{"formula": "magnesium zinc oxide (Mg₅ZnO₆)", "sg": "P31m", "xc": "LAK", "remark": "doubtful: it includes the strain energy of another functional's geometry", "ΔEf [eV per atom]": -2.76}
{"formula": "CoNiSi4", "sg": "Pmmn", "xc": "PBE", "ΔEf [eV per atom]": -0.45}
{"formula": "LaO₈Si₂Ta", "sg": "I-4m2", "xc": "PBEsol", "ΔEf [eV per atom]": -2.91}
{"formula": "MnVInB2", "sg": "C2/m", "xc": "LDA", "remark": "doubtful: it includes the strain energy of another functional's geometry", "ΔEf [eV per atom]": -0.33}
{"formula": "BrMoP", "sg": "P6₃mc", "case": "two-dimensional (2D) nanosheet, 1 monolayer", "xc": "PBE+D3(BJ)", "ΔEf [eV per atom]": -0.13}
{"formula": "gold mercury oxide (AuHg₃O₂)", "sg": "Pmma", "xc": "rSCAN", "remark": "doubtful: it includes the strain energy of another functional's geometry", "ΔEf [eV per atom]": -0.12}
{"formula": "TiNb₂Al₉ intermetallic", "sg": "C2/m", "xc": "PET-OMAD-S (machine-learned potential)", "ΔEf [eV per atom]": -0.41}
{"formula": "BiAlS3", "sg": "P3m1", "case": "sheet, 1 layer", "xc": "MACE-MPA-0+D3(BJ) (machine-learned potential)", "ΔEf [eV per atom]": -0.67}
{"formula": "zirconium titanium palladium silicide (Zr₂TiPdSi₄)", "sg": "Pm", "xc": "PBEsol", "ΔEf [eV per atom]": -0.75}
{"formula": "Ga₄SSe₂Te", "sg": "Cm", "xc": "r2SCAN+D3(BJ)", "ΔEf [eV per atom]": -0.62}
{"formula": "BiSb₃Se₃Te₃", "sg": "Cm", "case": "two-dimensional (2D) nanosheet, 1 monolayer", "xc": "PBEsol+D3(BJ)", "remark": "doubtful: it includes the strain energy of another functional's geometry", "ΔEf [eV per atom]": -0.05}
{"formula": "Ta2NbMo4", "sg": "Fmm2", "xc": "PBE", "ΔEf [eV per atom]": -0.07}
{"formula": "Y5Ru2", "sg": "C2/c", "xc": "PBE", "remark": "doubtful: it includes the strain energy of another functional's geometry", "ΔEf [eV per atom]": -0.31, "lab value": "formation enthalpy -191 kJ/mol (give or take 0.032, by direct-synthesis calorimetry)"}
{"formula": "GaIn₃P₃Sb", "sg": "Amm2", "xc": "WC", "remark": "doubtful: it includes the strain energy of another functional's geometry", "ΔEf [eV per atom]": -0.18}
{"formula": "lithium iron phosphide (LiFeP)", "sg": "P4/nmm", "xc": "PBEsol", "ΔEf [eV per atom]": -0.72}
{"formula": "NaTl intermetallic", "sg": "Fd-3m", "xc": "PET-MAD-S 1.6 (machine-learned potential)", "ΔEf [eV per atom]": -0.19, "lab value": "formation enthalpy -37.6 kJ/mol (B32)"}
{"formula": "Hf₂Se₄Te₂Zr", "sg": "C2/m", "xc": "vdW-DF-cx", "remark": "doubtful: it includes the strain energy of another functional's geometry", "ΔEf [eV per atom]": -1.21}
{"formula": "titanium iridium silicide (TiIrSi₂)", "sg": "P2₁/m", "xc": "PBEsol", "ΔEf [eV per atom]": -0.69}
{"formula": "HfZr3N4", "sg": "Pm-3m", "xc": "PET-OMat-S (machine-learned potential)", "ΔEf [eV per atom]": -1.81}
{"formula": "tantalum vanadium nitride (TaVN₂)", "sg": "P321", "xc": "vdW-DF-cx", "remark": "doubtful: it includes the strain energy of another functional's geometry", "ΔEf [eV per atom]": -1.31}
{"formula": "Pt2CuAl6", "sg": "P-3m1", "xc": "PBE", "ΔEf [eV per atom]": -0.64}
{"formula": "lithium selenide (LiSe)", "sg": "P6₃/mmc", "xc": "LDA", "ΔEf [eV per atom]": -0.90}
{"formula": "MoS₃Se₃W₂", "sg": "Cm", "case": "two-dimensional (2D) nanosheet, 1 monolayer", "xc": "PBE+D3(BJ)", "ΔEf [eV per atom]": -0.68}
{"formula": "Pd6ZnHg", "sg": "P-6m2", "xc": "PBEsol", "remark": "doubtful: it includes the strain energy of another functional's geometry", "ΔEf [eV per atom]": -0.19}
{"formula": "Ge₃Si", "sg": "P3m1", "xc": "LDA", "remark": "doubtful: it includes the strain energy of another functional's geometry", "ΔEf [eV per atom]": 0.04}
{"formula": "scandium aluminum nitride (Sc₃AlN₄)", "sg": "Pm-3m", "xc": "PET-MAD-S 1.6 (machine-learned potential)", "ΔEf [eV per atom]": -1.93}
{"formula": "GaSb₂ScSeTe₅", "sg": "Pm", "xc": "PBE+SOC", "remark": "doubtful: it includes the strain energy of another functional's geometry", "ΔEf [eV per atom]": -0.43}
{"formula": "Ru₄Cu₃Al₃ intermetallic", "sg": "C2/m", "xc": "PET-OMat-S (machine-learned potential)", "ΔEf [eV per atom]": -0.16}
{"formula": "PbCdBr4", "sg": "P2/m", "case": "sheet, 1 layer", "xc": "MACE-MPA-0 (machine-learned potential)", "remark": "doubtful: it includes the strain energy of another functional's geometry", "ΔEf [eV per atom]": -1.06}
{"formula": "Hf2Zr3TaN6", "sg": "P3m1", "xc": "LAK", "remark": "doubtful: it includes the strain energy of another functional's geometry", "ΔEf [eV per atom]": -1.67}
{"formula": "Ni4GeSi", "sg": "Pmn21", "xc": "LDA", "remark": "doubtful: it includes the strain energy of another functional's geometry", "ΔEf [eV per atom]": -0.50}
{"formula": "LaCu₂ intermetallic", "sg": "P6/mmm", "xc": "PBEsol", "ΔEf [eV per atom]": -0.17}